Calculated properties

- B₆Ti₂Zr (space group R3̄m): PBE formation energy -1.01 eV atom⁻¹
- MgAl2O4 spinel (space group Fd-3m): PET-OMAD-S (machine-learned potential) volume 9.5 Å³/atom [observed: volume = 9.87 Å³/atom (diffraction)]
- InAg2Sb (space group P-6m2): PBE volume 23.8 Å³/atom
- CsCl-type LaZn (space group Pm-3m): r2SCAN mass per unit volume 6.408 g/cc, average nearest-neighbour interatomic distance 3.252 Å, a 3.755 Å, ⟨d_NN⟩ (La site, 8-fold coordination) 3.252 Å [observed: a = 3.76 Å (diffraction)]
- hexagonal close-packed magnesium, (101̄0) plane strained biaxially by +4.5%, remaining dimensions unchanged: PET-OMAD-S (machine-learned potential) (remark: without LO-TO splitting) top zone-centre optical mode 208 cm⁻¹ [observed: unstrained Mg (hcp, P63/mmc): highest zone-centre phonon = 7.23 THz (290 K, Γ3+ mode, from force-constant fit to measured phonon data)]
- Ag₃Sn (space group Pm3̄m): PBEsol near-Fermi-level density of states (DOS, window half-width ≈ 0.2 eV) 0.293 states/eV per atom, Voigt–Reuss–Hill shear modulus 26.54 GPa, Hill-averaged Young's modulus 73.22 GPa, C11 126.5 GPa, C12 88.55 GPa, C44 33.26 GPa [observed: Ag3Sn (Pmmn): Young's modulus = 78.9 GPa (nanoindentation)]
- hcp Zn (space group P63/mmc), +4.5% biaxial strain in the (11-20) plane, other dimensions held: PBEsol electron-phonon coupling constant λ 1.026, electron MFP at 300 K 7.316 nm [observed: unstrained Zn (P63/mmc): electron–phonon coupling constant = 0.38 (by McMillan's formula, from Tc and Debye temperature, mu* = 0.1)]
- beryllium carbide (Be₂C) (space group Fm3̄m), (001) plane strained biaxially by +3%, remaining dimensions unchanged: LDA theoretical direct band gap 3.520 eV
- GaNi₂Ta (space group Fm3̄m): rSCAN near-Fermi-level density of states (DOS, window half-width ≈ 0.2 eV) 0.506 states/eV per atom, avg. Fermi velocity v_F 3.960 10⁵ m/s
- ordered In₀.₅Al₀.₅N (space group R3m), using the GaAlN₂ cell parameters: PBE electron effective mass m* 0.21 m₀
- NbGa3 (space group I4/mmm): PET-OMat-S (machine-learned potential) formation energy -0.29 eV atom⁻¹
- GeSi₂ (space group I4̄m2): PBEsol minimum optical phonon frequency ω_min at the Γ point (imaginary modes negative) 93.48 cm⁻¹, average lattice thermal conductivity at 300 K 60.69 W m-1 K-1, lattice thermal conductivity perpendicular to the c axis at 300 K 68.18 W m-1 K-1, mean κ_lat of the monoisotopic crystal at T = 300 K 68.49 W m-1 K-1